1. orthorhombic barium disilicide: DFT-r2SCAN conduction-band effective mass 0.40 m0
2. indium gallium aluminum phosphide (InGa₂Al₃P₆) (P3m1, #156): WC formation energy per atom -0.45 eV/atom
3. Nb3WMo3 (Fmm2), -2.25% uniaxial strain along [010], other dimensions held: DFT-r2SCAN density of states N(E) averaged over approximately EF ± 0.2 eV 0.559 states/eV per atom, total energy per atom referenced to zero strain 10.30 meV atom⁻¹, stress along the uniaxial loading direction (positive for tension) -8.721 GPa
4. In1 O8 P2 Sb1 (C2/m, #12): DFT-HSE06 crystal density 3.845 g cm⁻³, average distance from each atom to its closest neighbor 1.666 Å, a-axis length 8.235 Å, unit-cell edge length b 5.187 Å, c-axis length 8.631 Å, cell angle beta (conventional cell) 92.01 deg
5. gamma-nickel(II) orthosilicate, +3% equibiaxial strain in (001): PBEsol+DMFT theoretical band gap Eg 5.43 eV
6. intermetallic MgTaBi (P4/nmm, #129): LAK density of states N(E) averaged over approximately EF ± 0.2 eV 0.586 states/eV per atom
7. chromium ruthenium silicide (CrRu₅Si₄) (P4/mmm, #123): PBEsol+DMFT (remark: not the ground state) long-time d-shell moment in the paramagnet (maximum over sites) 1.986 μ_B, max. d-shell μ_inst 2.768 μ_B, quasi-particle mass in units of the bare band mass 2.758
8. titanium ruthenium nickel silicide (TiRuNi₃Si₃) (Amm2, #38): DFT-r2SCAN density of states N(E) averaged over approximately EF ± 0.2 eV 0.479 states/eV per atom
9. intermetallic Hf₅Zn₃ (P4/mmm, #123): MACE-MPA-0 (machine-learned potential) (remark: without LO-TO splitting) highest-frequency Γ mode without LO–TO splitting 155 cm⁻¹
10. O6 Si2 Ti1 (C2, #5): DFT (LDA) (remark: doubtful) conduction-band effective mass 6.92 m0
11. zinc silicon nitride (P6̄m2, #187): r²SCAN+rVV10 density of states N(E) averaged over approximately EF ± 0.2 eV 0.256 states/eV per atom, avg. Fermi velocity vF 5.239 10⁵ m/s
12. scandium tantalum sulfide (Sc₅Ta₄S) (I4/mmm, #139): r²SCAN+SOC (remark: doubtful: it includes the strain energy of another functional's geometry) formation energy per atom -0.34 eV/atom
13. strontium ruthenium iron oxide (Sr₂RuFeO₆) (C2/m, #12), uniaxially strained by +1% along [100]: DFT-PBEsol density of states N(E) averaged over approximately EF ± 0.2 eV 0.477 states/eV per atom, spin polarization near the Fermi level 28.58 %, largest atomic spin magnetic moment 2.877 μ_B
14. intermetallic Ag₈In₃Sn (R3m, #160), +3% axial strain along [0001] at fixed cross-section: DFT-HSE06 theoretical band gap Eg 0.00 eV
15. Cd2 S2 Se1 Sn1 (I4mm, #107), +1.5% (110) biaxial strain, out-of-plane dimension fixed: SCAN+rVV10 density of states N(E) averaged over approximately EF ± 0.2 eV 0.122 states/eV per atom
16. calcium ruthenium iron oxide (Ca₃RuFe₂O₉) (P4/mmm, #123), same cell size and shape as Sr₃RuFe₂O₉: vdW-DF-cx net magnetic moment μ 0.49 μ_B/atom
17. Ni2In-type MnFeGe: DFT-r2SCAN atomic volume 13.3 Å3/atom
18. C₂H₈IN (C2/m, #12): DFT (LDA) theoretical Eg^dir 4.289 eV
19. CdAl2O4 (R3m): DFT-HSE06 crystal density 5.195 g cm⁻³, average distance from each atom to its closest neighbor 1.919 Å, a-axis length 5.891 Å, c-axis length 58.80 Å, average distance from the Al site to its first coordination shell 1.938 Å
20. Ga6 S1 Se5 (P3m1, #156): rev-vdW-DF2 atomic volume 24.4 Å3/atom
21. cadmium selenide (Fm3̄m, #225), uniaxially strained by +0.75% along [001]: MS2 atomic volume 22.8 Å3/atom [measured: unstrained CdSe (P63mc): volume = 28.05 Å³/atom (diffraction)]
22. intermetallic MoAu₅ (Cmmm, #65), same cell size and shape as MoRh₅: DFT-HSE06 net magnetic moment μ 0.49 μ_B/atom
23. lead cadmium oxide (Pb₂CdO₃) (I4/mmm, #139): MS2 direction-averaged hole mass mh (harmonic mean) 0.477 m0
24. intermetallic TiNb₄ (I4/m, #87): PET-MAD-S 1.6 (machine-learned potential) lowest optical phonon frequency at Γ (imaginary shown as negative) 123.1 cm⁻¹
25. As7 Ga8 Sb1 (R3, #146): DFT-PBEsol formation energy per atom -0.16 eV/atom
26. hafnium titanium rhodium arsenide (Hf₃TiRh₄As₄) (Pm, #6): optB88-vdW (remark: doubtful: it includes the strain energy of another functional's geometry) formation energy per atom -0.89 eV/atom
27. C₁₀H₈BrN₃O₂ (P2₁/m, #11), +2% (001) biaxial strain, out-of-plane dimension fixed: HSE06+D3(BJ) theoretical band gap Eg 3.41 eV
28. Ni2InCuSn4 (P-3m1), on the lattice of Ni2PdCuSn4: DFT-r2SCAN elastic constant C33 184.3 GPa, elastic constant C44 62.68 GPa, ν_VRH 0.336, vL (polycrystal) 4.747 km/s, transverse sound velocity vt of the polycrystalline aggregate 2.360 km/s, Debye temperature from elastic constants 300.2 K
29. Hf1 O8 Sb2 Sr1 (P3̄, #147), same cell size and shape as SrHfP₂O₈: MGGAC (remark: doubtful) direction-averaged hole mass mh (harmonic mean) 2.150 m0
30. C₅H₈F₄N₂O (C2/c, #15): r²SCAN+rVV10 atomic volume 8.5 Å3/atom [measured: volume = 9.04 Å³/atom (93 K, diffraction)]
31. Ni1 O6 Sr2 Te1 (Immm, #71), 120° magnetic spiral: DFT-PBEsol average distance from each atom to its closest neighbor 2.111 Å
32. hafnium titanium molybdenum nitride (HfTi₂Mo₂N₅) (R3m, #160): SevenNet-l3i5 (machine-learned potential) atomic volume 10.4 Å3/atom